DFT results

r2SCANh predicts that the point defect Co_Ti in K2NiF4-type strontium orthotitanate (1 in 5) (remark: doubtful: the run may have ended in a false, metastable or unconverged electronic or spin state) has a calculated maximum gap around the Fermi energy of 2.053 eV, a calculated E_LUMO − E_HOMO of 0.000 eV and a largest on-site spin moment of 0.723 μB. In the lab, undoped Sr2TiO4 (I4/mmm) shows a band gap of 3.52 eV (powder, 295 K, diffuse reflectance).
DFT-r2SCAN gives the neutral point defect Zn_i in ordered Hg0.2Zn0.8S0.2Te0.8 [Cm] (30-atom cell) a maximum host-atom displacement of 2.467 Å.
DFT-r2SCAN gives Sr2Ag2NiO2Se2 [I4/mmm] a near-Fermi-level density of states (DOS, window half-width ≈ 0.2 eV) of 0.183 states/eV per atom, a spin polarization around the Fermi energy of -73.19 % and a largest on-site spin moment of 1.488 μB.
WC predicts that CuInSTe [Cc] (remark: doubtful: the gap is so narrow that the bands may be inverted) has an effective mass of electrons of 0.05 mₑ.
DFT-PBEsol predicts that Ti2WCr3 [P4/mmm] has a V/N of 13 Å³ per atom.
DFT-r2SCAN gives the (100) face of YPdAs [Pnma] (6.9 Å film) an average nearest-neighbour interatomic distance of 2.633 Å, a distance between the top and bottom atomic planes of the slab of 6.178 Å and a shortest interatomic contact of 2.509 Å.
DFT-r2SCAN gives ordered SrBiO2Br0.5Cl0.5 [Pm] a harmonic average of the effective mass of holes over crystal directions of 1.514 mₑ.
r2SCAN+rVV10 gives the point defect Bi_Sn in berndtite (tin disulfide) [P-3m1] (1 in 9) a largest on-site spin moment of 0.085 μB.
DFT-r2SCAN gives the point defect N_O (site 4 of 4) in GdBiO3 [Cm] (16.7% N) a cell spin magnetic moment of 15 μB and a largest on-site spin moment of 6.910 μB.
r2SCAN+rVV10 predicts that the (100) surface of Fr2AgAuCl6 [I4/mmm] (14.5 Å film) (remark: doubtful: it includes the strain energy of another functional's geometry) has a surface formation energy of 0.2 J/m^2.
HISS predicts that the (100) face of Cd3SnSe4 [I-42m] (6.2 Å film) has an E_vac − E_CBM of 4.7 eV.
DFT-PBEsol gives Mo substituting for Mn in MnFeCo2Ni4 [P-4m2] (1 in 4) a near-Fermi-level density of states (DOS, window half-width ≈ 0.4 eV) of 1.001 states/eV per atom, a spin polarization around the Fermi energy of -10.26 %, a cell spin magnetic moment of 37.61 μB and a largest on-site spin moment of 2.999 μB.